Computed values

Compound, Space group, Case, Functional, Theoretical widest gap near the Fermi level [eV], Theoretical gap between filled and empty levels [eV], measured
monoclinic BaNaBO3, "C2/m, No. 12", -, r2SCAN+D3(BJ)-ATM, 4.533, 4.533, -
chalcopyrite MgSiP2, I-42d, "Sr substituting for Mg, 1 in 10", r2SCAN meta-GGA, 1.587, 1.587, "undoped MgSiP2 (chalcopyrite, I-42d): band gap = 2.34 eV (UV-vis-NIR transmittance)"